Calculated properties

Task: estimate the DD-RSH-CAM result for CsCu2BiCl6 (space group R-3) (at 1 GPa).
Answer: theoretical minimum direct band gap 5.719 eV

Task: estimate the DD-r²SCANH result for yttria (Y2O3) (space group Pbcn).
Answer: theoretical minimum direct band gap 7.135 eV
In the lab, Y2O3 (bixbyite, Ia-3) shows a band gap of 5.5 eV.

Task: estimate the HSE06+D3(BJ) result for ordered TiS2Br1.5Cl0.5 (space group P1) (on the lattice of Hf2S4Br3Cl).
Answer: theoretical minimum direct band gap 1.933 eV

Q: What does HSE06 hybrid DFT give for indium(III) oxide (In2O3) (space group C2/m) (+3% uniaxial strain along [100])?
A: The theoretical minimum direct band gap is 2.284 eV, the ΔE vs. the undeformed cell is -1.180 meV per atom and the axial stress under uniaxial loading (tensile positive) is -0.614 GPa.
In the lab, unstrained In2O3 (cubic, Ia-3) shows a band gap of 2.8 eV (direct).

Q: What does B1WC give for ordered Mg0.5Zn0.5PbBr4 (space group C2/m) (-4.5% uniaxial strain along [010], other dimensions held)?
A: The theoretical minimum direct band gap is 3.691 eV.

Task: estimate the HSE06 hybrid DFT result for Al2B2AsP3 (space group Pm).
Answer: theoretical minimum direct band gap 1.415 eV

Q: What does M11 give for Mg2CdO3 (space group P-6m2)?
A: The theoretical minimum direct band gap is 8.321 eV.

Q: What does HSE06 hybrid DFT give for BaSrSi (space group Pnma)?
A: The theoretical minimum direct band gap is 0.384 eV.